Computed values

| Crystal | Space group | System | observed | Theory | Remark | Result |
|---|---|---|---|---|---|---|
| C | P43212 | - | C (diamond): smallest direct gap = 7.3 eV (E0' transition) | DFT (LDA) | - | calculated E_g (direct) 5.617 eV |
| Li4PCl | #166 | -3% biaxial strain parallel to (0001) | - | DFT-PBEsol | doubtful | ⟨ε_∞⟩ 4.962; n_∞ (orientational average) 2.228 |
| SnCdSe2 | #99 | - | - | DFT (LDA) | - | V/N 24.7 Å³/atom |
| ordered Mg0.25Zn0.75S | #156 | uniaxial strain ∥ [0001]: -3.6% | Mg0.25Zn0.75S (alloy, P63mc): band gap = 3.95 eV (film, 300 K, optical transmission) | LDA (VWN) | - | calculated E_g 2.15 eV |
| cesium oxide (Cs2O) | #166 | under +4.5% shear between [0001] and [1-100] | - | DFT-PBE | - | strain energy 0.048 meV per atom; shear stress σ_s 0.008 GPa |
| TiTaIr4 | #216 | - | - | WC | - | mean density of states in a window of roughly ±0.2 eV centred on E_F 1.328 states/eV per atom |
| HfZrS4 | P-3m1 | -1.2% biaxial strain in the (0001) plane | - | PBE+D3(BJ) | - | V/N 21.2 Å³/atom |
| h-yttrium orthoferrite | #194 | +3% biaxial strain parallel to (0001) | unstrained YFeO3 (Pnma): volume = 11.19 Å³/atom (diffraction) | DFT (LDA) | not the ground state; doubtful | V/N 11.9 Å³/atom |